{"formula": "KTiOTe", "sg": "Pmm2", "xc": "DFT (PBEsol)", "net moment [μB per atom]": 0.27}
{"formula": "NbMn2Al intermetallic", "sg": "Fm-3m", "case": "collinear AFM, moments changing sign from one (111) plane to the next", "xc": "WC", "net moment [μB per atom]": 0.00}
{"formula": "hafnium zirconium titanium nitride (HfZrTiN3)", "sg": "P3m1", "case": "-3% (0001) biaxial strain", "xc": "DFT (PBEsol)", "strain normal to the (0001) plane [%]": 2.577}
{"formula": "strontium zinc germanide (SrZn2Ge2)", "sg": "I4/mmm", "case": "pressure: 0.5 GPa", "xc": "r2SCAN meta-GGA", "lattice constant a [Å]": 4.375, "lattice constant c [Å]": 10.52, "density [g/cm³]": 5.998, "mean distance to the nearest neighbour [Å]": 2.712, "shortest distance from Zn to its first shell of neighbours [Å]": 2.578, "longest distance from Zn to its first shell of neighbours [Å]": 2.578, "expt.": "SrZn2Ge2 (I4/mmm) at ambient pressure: a = 4.37, c = 10.61 Å"}
{"formula": "rock-salt hafnium(III) nitride", "sg": "Fm-3m", "case": "-1.2% (001) biaxial strain", "xc": "optB88-vdW", "remark": "without LO-TO splitting", "top optical phonon [cm⁻¹]": 529}
{"formula": "CaTaFe4 intermetallic", "sg": "F-43m", "case": "+3% (001) biaxial strain", "xc": "DFT (PBEsol)", "remark": "doubtful", "energy relative to the unstrained cell [meV/atom]": 13.11}
{"formula": "ClMg2P", "sg": "R3m", "xc": "PBE+D3(BJ)", "shear modulus (Hill average) [GPa]": 11.57, "Young's modulus (Hill average) [GPa]": 31.24, "elastic constant C11 [GPa]": 77.02, "elastic constant C12 [GPa]": 45.80, "elastic constant C13 [GPa]": 19.17}
{"formula": "Fe5Co2", "sg": "Fmmm", "case": "-2.4% biaxial strain in the (001) plane", "xc": "PET-OMat-S (machine-learned potential)", "volume [Å³ per atom]": 11.0}